Calculated properties

compound  space group  system  measured  method  remark  result
BaIrGeO6  P312  -  -  N12  -  energy of formation -1.53 eV per atom
Ba<sub>2</sub>SrAg<sub>3</sub>In<sub>9</sub>  Fmm2, #42  -  -  PBEsol  -  energy of formation -0.38 eV per atom
Sr<sub>10</sub>N<sub>4</sub>SeS<sub>3</sub>  P1, #1  -2% (010) biaxial strain  -  HSE03  -  computed band gap 1.47 eV
BaMgPb  P4/nmm  -  -  SCAN  -  density of states within about 0.2 eV of the Fermi level 0.154 states/eV per atom
Cu<sub>2</sub>ZnSiS<sub>2</sub>Se<sub>2</sub>  Fmm2, #42  -  -  revM06  -  computed smallest direct gap 3.644 eV
orthorhombic FeSi<sub>2</sub>  -  under 6 GPa pressure  FeSi2 (Cmce) at ambient pressure: hole mass = 0.9 m_e (multi-band fit to Udono's measured conductivity)  OFR2  -  hole mass (harmonic mean over directions) 0.267 m_e
ZrTiIr<sub>4</sub>Cu<sub>2</sub>  P4/mmm, #123  -  -  vdW-DF2  -  density of states within about 0.4 eV of the Fermi level 0.741 states/eV per atom
Sr<sub>2</sub>LiAgIn<sub>4</sub>Pb<sub>2</sub>  Amm2, #38  -  -  r2SCAN+SOC  -  density of states within about 0.2 eV of the Fermi level 0.179 states/eV per atom
Mg<sub>6</sub>SSe<sub>4</sub>Te  P3m1, #156  -  -  LDA  -  hole mass (harmonic mean over directions) 0.492 m_e
La<sub>6</sub>GeSb<sub>2</sub>  Amm2, #38  -  -  SevenNet-0 (machine-learned potential)  doubtful; without LO-TO splitting  top optical phonon 146 cm⁻¹
KCd<sub>2</sub>Zn<sub>2</sub>As<sub>3</sub>  R-3m, #166  -  -  vdW-DF-cx  -  energy of formation -0.22 eV per atom
LiAgSc2Se4  I-4  -  -  HISS  -  elastic constant C13 37.02 GPa; elastic constant C33 51.32 GPa; elastic constant C44 14.38 GPa; Poisson's ratio (Hill average) 0.384; longitudinal speed of sound in a polycrystal 3.657 km/s; transverse speed of sound in a polycrystal 1.589 km/s
UNi4Al  F-43m  +3% biaxial strain in the (001) plane, other dimensions held  -  r²SCAN  -  lowest optical phonon at the zone centre (negative if imaginary) -48.60 cm⁻¹
Pb<sub>5</sub>SnZnTe<sub>7</sub>  R3m, #160  -  -  r²SCAN  -  energy of formation -0.42 eV per atom
InBiSe<sub>2</sub>  C2/c, #15  same cell size and shape as InBiS<sub>2</sub>  -  r²SCAN  -  density of states within about 0.2 eV of the Fermi level 0.166 states/eV per atom
Ti<sub>3</sub>Ru  Immm, #71  -  -  LDA  -  volume 14.7 Å³ per atom
rhombohedral GeTe  -  -  -  HSE12  -  computed smallest direct gap 1.123 eV
W  I4/mmm, #139  -  -  PBEsol  -  density of states within about 0.4 eV of the Fermi level 0.783 states/eV per atom
Cr<sub>2</sub>PdSe<sub>6</sub>  P-31m, #162  under 2 GPa pressure  -  HSE06  -  computed band gap 0.00 eV
HfNi<sub>2</sub>Zn  P4/mmm, #123  -  -  rVV10  -  energy of formation -0.36 eV per atom
MgMnIrPt  F-43m, #216  -  -  PBEsol  not the ground state; without LO-TO splitting  top optical phonon 335 cm⁻¹
C<sub>20</sub>H<sub>17</sub>N<sub>3</sub>O<sub>3</sub>  P1, #1  -  volume = 10.45 Å³/atom (293 K, diffraction)  rVV10  -  volume 9.5 Å³ per atom
Pd2Cd  C2/m  -  -  PBEsol  -  bulk modulus 155 GPa
Na<sub>2</sub>H<sub>4</sub>InO<sub>4</sub>Br  P4/nmm, #129  -  -  GW (G₀W₀@r2SCAN)  -  computed band gap 6.12 eV
alpha-cristobalite GeO2  P41212  -  GeO2 (rutile, P42/mnm): band gap = 4.68 eV  PBEsol0  -  computed smallest direct gap 6.234 eV
HgIrF<sub>6</sub>  R-3, #148  -  -  SevenNet-0 (machine-learned potential)  -  bulk modulus 12 GPa
CoPSe  P21/c  at 3 GPa  CoPSe (pyrite type, high-pressure modification, Pa-3): density = 6.29 g/cm³ (298 K, X-ray density)  HSE06  -  lattice constant a 5.711 Å; lattice constant b 5.513 Å; lattice constant c 5.666 Å; density 6.503 g/cm³; mean distance to the nearest neighbour 2.233 Å; shortest distance from P to its first shell of neighbours 2.202 Å
FeCoPd<sub>4</sub>Ni<sub>10</sub>  C2/m, #12  -  -  optB86b-vdW  -  net moment 0.72 μB per atom
PdNi2Si2  I4/mmm  at 6 GPa  -  WC  -  density of states within about 0.2 eV of the Fermi level 0.592 states/eV per atom
Sb3S4  C2/m  -  -  vdW-DF-cx  -  density of states within about 0.2 eV of the Fermi level 0.237 states/eV per atom
Co7Al  Fm-3m  -  -  MEAM (force field)  -  volume 11.9 Å³ per atom
Ti<sub>2</sub>Au<sub>4</sub>Cd<sub>3</sub>  P-3m1, #164  -  -  PBEsol+DMFT  -  largest lasting moment of a d shell in the paramagnet 0.425 μB; largest instantaneous moment of a d shell 1.763 μB; mass enhancement of the quasiparticles 1.325